Simulation summary

With SevenNet-l3i5+D3(BJ) (machine-learned potential), we obtain for Na₃LiBrCl₃ (space group Ima2) a Voigt–Reuss–Hill shear modulus of 2.62 GPa, a modulus of elasticity (Hill average) of 7.53 GPa, a frequency of the highest optical mode at Γ in the computed cell of 368.9 cm^-1, an energy relative to the ordered R3m structure of 0.697 meV per atom, a Poisson's ratio (Voigt–Reuss–Hill average) of 0.437 and a polycrystalline longitudinal sound velocity of 3.427 km s⁻¹. With PW91, we obtain for Pb₂TiNbO₆ (space group P4/mmm) (-4.5% [110] uniaxial strain, lateral dimensions fixed) (remark: doubtful) a ΔE vs. the undeformed cell of 24.92 meV per atom. With MEAM (force field), we obtain for CoCu (space group Fd3̄m) a bulk modulus K of 196 GPa. Calculations on BaCaHf2O6 (space group P4/mmm) (at 9 GPa) with HSE06@PBE yield a computed E_g of 5.48 eV. Calculations on Mn₂NiSn (space group Ama2) with PET-OMat-S (machine-learned potential) yield an E_form of 0.00 eV/atom. Calculations on In₂GaYN₄ (space group Pm) (uniaxial strain ε = +1% along [001]) with DFT (r2SCAN) yield a ΔE vs. the undeformed cell of 0.658 meV per atom and an applied uniaxial stress (σ > 0 for tension) of 1.485 GPa. Calculations on Nb₂ZrTiO₈ (space group P4̄2m) with SevenNet-l3i5+D3(BJ) (machine-learned potential) (remark: without LO-TO splitting) yield a highest optical phonon frequency at Γ of 659 cm^-1. Calculations on BaAl₂SnO₆ (space group R32) with DFT (PBEsol) yield an E_form of -2.47 eV/atom. With HSE03, we obtain for a sheet of ScCl3 a computed E_g of 5.23 eV. With GW (G₀W₀@PBEsol), we obtain for ordered In₀.₅Al₀.₅N (space group R3m) a computed E_g of 1.58 eV. When In0.5Al0.5N (alloy, wurtzite, P63mc) is measured, the optical gap is 2.56 eV (film, sputtered on sapphire, degenerate n-type 10^20-10^21 cm-3, Burstein-Moss shifted). Calculations on CuGaSe2 (space group P63/mmc) with DFT (LDA) yield an atomic volume of 22.0 Å^3/atom. In experiments on CuGaSe2 (I-42d), the volume is 21.76 Å³/atom (293 K, diffraction). Calculations on ZrRuPtSi2 (space group I-4m2) with DFT (PBE) yield a ρλ perpendicular to the c-axis of 16.63 10⁻¹⁶ Ω m², a ρ × λ parallel to the c axis of 9.479 10⁻¹⁶ Ω m², a Poisson's ratio (Voigt–Reuss–Hill average) of 0.293, a polycrystalline longitudinal sound velocity of 5.828 km s⁻¹, a transverse elastic wave velocity in the polycrystal of 3.153 km s⁻¹ and an elastic Debye temperature θ_D of 417.6 K.